double perovskite Sr2CuWO6, +0.75% biaxial strain in the (100) plane
functional: CHGNet 0.3.0 (machine-learned potential)
cell volume per atom: 13.1 Å³ per atom
experiment: unstrained Sr2CuWO6 (I4/m): volume = 12.32 Å³/atom (diffraction)

Hf4S2Se5Te in P3m1
functional: PET-OMat-S (machine-learned potential)
remark: doubtful: it includes the strain energy of another functional's geometry
E_f: -1.33 eV/atom